Formula	Space group	System	Theory	Remark	Result	experiment
Be3ZnS3Te	R3m, #160	-	PET-MAD-S 1.6 (machine-learned potential)	-	ΔEf -0.9 eV atom⁻¹	-
ZnGa2STe2Se	P1, #1	(100) in-plane biaxial strain of +0.8%	r²SCAN	-	low-frequency dielectric constant 11	-
LaYSn2	P4/mmm, #123	-	WC	doubtful	average electron speed at the Fermi level 2.955 10⁵ m/s	-
YZr4O9	P1, #1	at 5 GPa	r²SCAN+D3(BJ)	-	density of states N(E) averaged over approximately EF ± 0.4 eV 0.289 states/eV per atom	-
cubic strontium fluoride	-	relaxed from the fluorite structure	PET-OMAD-S (machine-learned potential)	-	vL (polycrystal) 5.267 km s⁻¹; transverse elastic wave velocity in the polycrystal 2.848 km s⁻¹; elastic Debye temperature θD 376.3 K	longitudinal speed of sound 5.249 km/s (fluorite, 298 K, Hill average of single-crystal constants, ultrasonic pulse), transverse speed of sound 2.84 km/s (fluorite, polycrystal), Debye temperature 380 K (from elastic constants, ultrasonic elastic constants at low temperature)
ScCo2Pb	Fm-3m, #225	-	HSE	doubtful	vL (polycrystal) 4.123 km s⁻¹; transverse elastic wave velocity in the polycrystal 2.336 km s⁻¹; elastic Debye temperature θD 300.0 K	-
CaYCuSe3	Cmcm, #63	-	Hartree-Fock+SOC	-	calculated minimum direct energy gap 8.137 eV	-
Na2TaSBr5	I4mm	-	PET-OMat-S+D3(BJ) (machine-learned potential)	without LO-TO splitting	maximum zone-center phonon frequency (no LO-TO splitting) 470 cm⁻¹	-
TiTa2Nb5	I4/mmm, #139	cell parameters taken from TiTa2W5	HISS+SOC	-	density of states N(E) averaged over approximately EF ± 0.2 eV 1.061 states/eV per atom	-
Zr2O	P4_2/mnm, #136	-	LDA	-	calculated energy band gap 0.0 eV	-
In5GaP4Sb2	C222, #21	+0.5% axial strain in the [010] direction	r²SCAN	-	calculated energy band gap 0.4 eV	-
In3Al2As5	R3m, #160	at 4 GPa	HSE	-	unit-cell parameter a 4.118 Å; lattice constant c 50.61 Å; crystal density 5.180 g/cc; mean nearest-neighbor separation 2.495 Å; shortest bond length from As to its first coordination sphere 2.410 Å; longest As bond length in the first coordination shell 2.600 Å	-
BeZnS2	Cm, #8	-	r²SCAN	-	mean interatomic distance between sulfur and its 4 nearest neighbouring atoms 2.224 Å	-
VNb5N6	P-62m, #189	-	GGA-PBEsol	-	atomic volume 10 Å³/atom	-
LiN3	R-3m	-	GW (G₀W₀@HSE06)	-	calculated energy band gap 7.7 eV	-
Se5S3	P1, #1	at 4 GPa	HSE06+D3	without LO-TO splitting	maximum zone-center phonon frequency (no LO-TO splitting) 434 cm⁻¹	-